{"compound": "RaGa2", "space_group": "P6/mmm", "method": "r²SCAN", "E_f [eV per atom]": -0.46}
{"compound": "MoPTe", "space_group": "P63/mmc", "method": "HSE", "calculated VBM–CBM gap [eV]": 1.27}
{"compound": "Cs2YInH6", "space_group": "Fm-3m", "method": "HSE", "E_f [eV per atom]": -0.14}
{"compound": "TlZnGaSe4", "space_group": "I-4", "method": "optB86b-vdW", "E_f [eV per atom]": -0.45}
{"compound": "SnSiO4", "space_group": "I41/amd", "method": "HSE", "calculated VBM–CBM gap [eV]": 4.33}
{"compound": "KAgCO3", "space_group": "P-6", "method": "HSE06+D3", "calculated minimum direct band gap [eV]": 4.68, "density [g/cm3]": 3.80, "E_hull (compound itself excluded from the hull) [meV per atom]": 34, "expt.": "KAgCO3 (phase not stated): density = 3.769 g/cm³"}
{"compound": "Rb2Na2BaP2", "space_group": "R-3m", "method": "HSE", "calculated minimum direct band gap [eV]": 1.52}
{"compound": "NaPd3H2", "space_group": "I4/mmm", "method": "r²SCAN", "net magnetization [μB per atom]": 0.00}
{"compound": "LuSI", "space_group": "Pmmn", "method": "r²SCAN+D4", "density [g/cm3]": 5.62, "E_hull (compound itself excluded from the hull) [meV per atom]": -21, "expt.": "LuSI (hexagonal): density = 5.7 g/cm³ (X-ray density)"}
{"compound": "Zr3Te2", "space_group": "I4/mmm", "method": "r²SCAN", "average volume per atom [Å³/atom]": 26.6}
{"compound": "PdSe2", "space_group": "Pnnm", "method": "r²SCAN", "density [g/cm3]": 7.03, "E_hull (compound itself excluded from the hull) [meV per atom]": 51, "energy of cohesion [eV per atom]": 3.33, "electronic DOS g(EF) [per eV per atom]": 0.58, "expt.": "PdSe2 (distorted pyrite-type orthorhombic, Pbca): density = 6.77 g/cm³"}
{"compound": "Ga3AsS3", "space_group": "Pmn21", "method": "r²SCAN", "remark": "or more", "largest principal effective mass of holes [m₀]": 50}
{"compound": "YPdP", "space_group": "P63/mmc", "method": "PBEsol, at 300 K with vibrations", "atomic volume at 300 K with phonon contributions (PBEsol) [Å³/atom]": 18.44}
{"compound": "Re3Ni", "space_group": "P63/mmc", "method": "GGA-PBEsol", "electrical resistivity anisotropy ratio (max/min)": 1.26, "electron-phonon resistivity at 300 K along the direction of highest conductivity [μΩ·cm]": 7.71, "ρ(300 K) for 8 nm × 8 nm wire [μΩ·cm]": 15.1}
{"compound": "BeNH", "space_group": "P4/nmm", "method": "HSE", "calculated minimum direct band gap [eV]": 4.66}
{"compound": "LaIr2Al", "space_group": "R-3m", "method": "isotropic Eliashberg theory in PBEsol", "superconducting transition temperature from isotropic Eliashberg theory [K]": 0.6}
{"compound": "Sr2C7P", "space_group": "P-1", "system": "wavelength: 633, thickness: 10", "method": "r²SCAN", "plasma energy (minimum over polarisation directions) [eV]": 0.78, "intermediate-to-maximum principal plasma frequency ratio": 0.84, "optical reflectivity at a wavelength of 633 nm [%]": 13, "−Re(ε)/Im(ε) at a wavelength of 633 nm": 0.00, "CIE 1976 lightness (L*)": 48, "red–green coordinate a*": -1}
{"compound": "TlCuTe", "space_group": "P213", "method": "r²SCAN+rVV10", "average volume per atom [Å³/atom]": 27.1}
{"compound": "Pt3AuZn4", "space_group": "I4/mmm", "method": "r²SCAN", "density [g/cm3]": 14.98, "energy of cohesion [eV per atom]": 3.82, "electronic DOS g(EF) [per eV per atom]": 0.181}
{"compound": "Y7Ir2Se2", "space_group": "Imm2", "method": "r²SCAN+rVV10", "width of the hyperbolic energy window [eV]": 0.00, "chroma √(a*² + b*²)": 8, "CIE 1976 lightness (L*)": 70, "red–green coordinate a*": 3, "b*": 7, "plasma energy (minimum over polarisation directions) [eV]": 0.85}
{"compound": "HfMo2O8", "space_group": "I-4m2", "method": "r²SCAN, of the electrons alone, at long wavelengths", "n": 2.009, "Δn": 0.161}
{"compound": "LuScW2N6", "space_group": "R3", "method": "r²SCAN+rVV10", "density [g/cm3]": 9.52, "E_hull (compound itself excluded from the hull) [meV per atom]": 44, "energy of cohesion [eV per atom]": 6.62}
{"compound": "zircon-type ScVO4", "space_group": "I41/amd", "method": "r²SCAN+rVV10", "net magnetization [μB per atom]": 0.00}
{"compound": "Na2SnF6", "space_group": "I4/m", "method": "r²SCAN+rVV10", "remark": "without LO-TO splitting", "top zone-centre optical mode [cm⁻¹]": 582}
{"compound": "Cu5Zn4Ga", "space_group": "C2/m", "method": "r²SCAN", "solar absorptance of a flat surface [%]": 22, "−Re(ε)/Im(ε) at a wavelength of 800 nm": 6.26, "optical reflectivity at a wavelength of 800 nm [%]": 94, "light transmittance τv of a layer of thickness 10 nm under daylight illumination [%]": 39, "difference in %R between polarizations (λ = 800 nm) [points]": 1, "intermediate-to-maximum principal plasma frequency ratio": 0.99}
{"compound": "CuNbO3", "space_group": "R3c", "method": "HSE", "calculated VBM–CBM gap [eV]": 1.80, "expt.": "CuNbO3 (C2/m): optical gap = 2.0 eV (at an unstated temperature)"}
{"compound": "KCuH2", "space_group": "C2/c", "system": "temperature: 600, bands: hse06, doping: 21", "method": "Boltzmann transport at a constant relaxation time (r²SCAN's bands fitted to HSE06's, with spin-orbit coupling)", "thermopower at 600 K for hole doping of 10²¹ cm⁻³ within the constant scattering time approximation [uV/K]": 147, "conductivity mass for p-type doping of 10²¹ cm⁻³ at 600 K [m₀]": 1.41, "p-type Fermi surface complexity factor Nv*K* (10²¹ cm⁻³, 600 K)": 3.1, "maximum p-type power factor at 600 K (τ = 10 fs) [μW/(cm K²)]": 43.9, "doping-optimized p-type power factor along the most favorable axis at 600 K for a 10 fs scattering time [μW/(cm K²)]": 104.8, "peak σS² along the most favourable axis relative to σS² along the least favourable axis at equal p-type doping (600 K)": 10.4}
{"compound": "KTaMoO6", "space_group": "Cmm2", "method": "G₀W₀@r²SCAN", "calculated G0W0 band gap used for the scissor correction of the spectrum [eV]": 3.38, "calculated electronic energy gap Eg in the G0W0 approximation [eV]": 3.38}
{"compound": "KBaScH6", "space_group": "P-6", "method": "r²SCAN+rVV10", "density [g/cm3]": 3.14, "energy of cohesion [eV per atom]": 2.90}
{"compound": "SrMgGa", "space_group": "P4/nmm", "method": "r²SCAN", "rms electron velocity at the Fermi level [10⁵ m/s]": 5.48, "intermediate-to-minimum plasma frequency ratio": 2.5}
{"compound": "LiCuSi", "space_group": "P-3m1", "method": "r²SCAN", "net magnetization [μB per atom]": 0.00}
{"compound": "TlAgO2", "space_group": "R-3m", "method": "r²SCAN+rVV10", "width of the hyperbolic energy window [eV]": 0.00, "chroma √(a*² + b*²)": 1, "CIE 1976 lightness (L*)": 54, "red–green coordinate a*": -1, "b*": 0.00, "solar absorptance of a flat surface [%]": 81}